We ran r2SCAN on CuBe (space group Pm-3m) and found that its atomic volume is 9.5 A^3/atom. Experiment gives it a volume of 9.82 Å³/atom (diffraction).

When zincblende boron nitride(110) surface is calculated with r2SCAN, the VBM depth below vacuum is 6.06 eV.

When trigonal NaTh<sub>2</sub>Ga<sub>2</sub>Ge<sub>2</sub>N<sub>2</sub> (space group P-3m1) is calculated with r2SCAN+rVV10, the enthalpy of formation is -0.97 eV per atom.

We ran r2SCAN on HfTiGa4 (space group I-4m2) and found that its magnetic moment is 0.00 Bohr magnetons per atom.

We ran r2SCAN+rVV10 on orthorhombic LaI<sub>2</sub>Cl(010) surface (space group Cmcm) and found that its surface energy σ is 0.09 J m-2.

When rhombohedral sodium actinium selenide (NaAcSe<sub>2</sub>) (space group R-3m) is calculated with PBEsol ΔSCF, scaled to measurement, the estimated energy of the first Ce³⁺ 4f–5d absorption band is 3.01 eV.

We ran r2SCAN on the (010) surface of BaPdIn2 (space group Cmcm) and found that its surface energy σ is 0.58 J m-2.

We ran r2SCAN on monoclinic ZrTeO<sub>5</sub> (space group P2<sub>1</sub>/c) and found that its magnetic moment is 0.00 Bohr magnetons per atom.